Simulation summary

When Ta2CSi [R-3m] is calculated with PET-MAD-S 1.6 (machine-learned potential), the volume per atom is 13.7 Å^3/atom. We ran PBE+D3(BJ) on ordered MoSe₁.₅Te₀.₅ [P3m1] (P3m1 order with 24% unlike pairs) and found that its volume per atom is 20.8 Å^3/atom. We ran PW91 on Ga2AlN3 [P3m1] (+1.5% uniaxial strain along [11-20]) and found that its volume per atom is 11.6 Å^3/atom. When Zn5S3SeTe [Imm2] is calculated with PET-OMat-S+D3(BJ) (machine-learned potential), the volume per atom is 21.7 Å^3/atom. We ran DFT (PBEsol) on CdHgS2 [P-4m2] and found that its volume per atom is 25.1 Å^3/atom. We ran PET-MAD-S 1.6 (machine-learned potential) on Hf₆C₅ [C2/m] (+2.4% biaxial strain in the (001) plane) and found that its volume per atom is 14.1 Å^3/atom. When MnHgSe₂ [Cm] is calculated with DFT (PBE), the volume per atom is 27.6 Å^3/atom. When barium iron tantalate [Fm3̄m] is calculated with PET-OMat-S (machine-learned potential), the volume per atom is 13.8 Å^3/atom. When ZrIr₄Zn [F4̄3m] (at 6 GPa) is calculated with DFT-LDA, the volume per atom is 15.5 Å^3/atom. We ran DFT (PBEsol) on Li₂PtGa [F4̄3m] and found that its volume per atom is 13.6 Å^3/atom. Experiment gives it a volume of 13.97 Å³/atom (diffraction). We ran DFT (PBEsol) on Mg₂Sn₃S₄Se [Imm2] and found that its volume per atom is 22.0 Å^3/atom. When Mo₂NbCN₂ [Pm] (-2.4% biaxial strain in the (001) plane) is calculated with DFT (PBEsol), the volume per atom is 10.7 Å^3/atom. We ran PET-OMat-S (machine-learned potential) on Li₆SbPTe₈ [Amm2] and found that its volume per atom is 28.1 Å^3/atom. We ran vdW-DF-cx on IrRuNiAl₃ [P3m1] and found that its volume per atom is 13.0 Å^3/atom. When SnGe2SiO8 [C2/m] (+1% biaxial strain in the (001) plane) is calculated with MACE-MPA-0 (machine-learned potential), the volume per atom is 10.0 Å^3/atom. When Hf₂Al₃C₄ [P6₃/mmc] is calculated with MACE-MPA-0 (machine-learned potential), the volume per atom is 11.9 Å^3/atom. We ran PBE+D3(BJ) on SnZnTe₂ [P6̄m2] and found that its volume per atom is 34.5 Å^3/atom. We ran MACE-MPA-0 (machine-learned potential) on Hf3ZrMoWN6 [R3] (+1.2% biaxial strain in the (0001) plane) and found that its volume per atom is 11.7 Å^3/atom. When Ag2GaAlS4 [I-4] (+1.6% biaxial strain in the (001) plane) is calculated with PET-OMAD-S (machine-learned potential), the volume per atom is 20.9 Å^3/atom. When willemite-II silicon nitride is calculated with r2SCAN+rVV10, the volume per atom is 9.5 Å^3/atom. Measurements on Si3N4 (P63/m) find a volume of 10.39 Å³/atom (150 K, diffraction). We ran MACE-MPA-0 (machine-learned potential) on potassium aurate [Cmcm] and found that its volume per atom is 21.0 Å^3/atom. Experimentally, KAuO2 (Pmmm) has a volume of 15.75 Å³/atom (diffraction). When ordered In₀.₂₅Ga₀.₇₅P [Amm2] is calculated with SevenNet-0 (machine-learned potential), the volume per atom is 22.2 Å^3/atom. When LuTiSi [P4/nmm] is calculated with PBEsol+U, the volume per atom is 18.9 Å^3/atom. When PtS2 [P-3m1] is calculated with MACE-MPA-0+D3(BJ) (machine-learned potential) (remark: doubtful: it relaxed to a cell whose proportions differ from the given one's by over 8%), the volume per atom is 18.3 Å^3/atom. Measurements on PtS2 (P-3m1) find a volume of 18.26 Å³/atom (diffraction). We ran optB88-vdW on cesium strontium chloride [Cm] (+1.5% uniaxial strain along [100]) (remark: doubtful) and found that its volume per atom is 36.3 Å^3/atom. When Gd₃CoGe₂ [Pnma] is calculated with PBE+U, the volume per atom is 23.2 Å^3/atom. When Ga₃AlP₂As₂ [Cm] is calculated with vdW-DF-C09, the volume per atom is 22.0 Å^3/atom. We ran PET-OMat-S (machine-learned potential) on AgCuCd [Imma] (-0.75% uniaxial strain along [001]) and found that its volume per atom is 17.5 Å^3/atom. We ran PET-OMat-S (machine-learned potential) on D88 pentamolybdenum trisilicide and found that its volume per atom is 14.6 Å^3/atom. As measured, Mo5Si3 (I4/mcm) has a volume of 14.17 Å³/atom (diffraction). We ran PET-OMAD-S (machine-learned potential) on spinel ZnIn2O4 [Fd-3m] (+1% uniaxial strain along [110]) and found that its volume per atom is 12.8 Å^3/atom. We ran DFT-LDA on WTaNbC₃ [P3m1] and found that its volume per atom is 10.6 Å^3/atom. When Rb3K3Au2O2 [P-4m2] (+1.2% uniaxial strain along [110]) is calculated with SevenNet-l3i5 (machine-learned potential), the volume per atom is 32.9 Å^3/atom.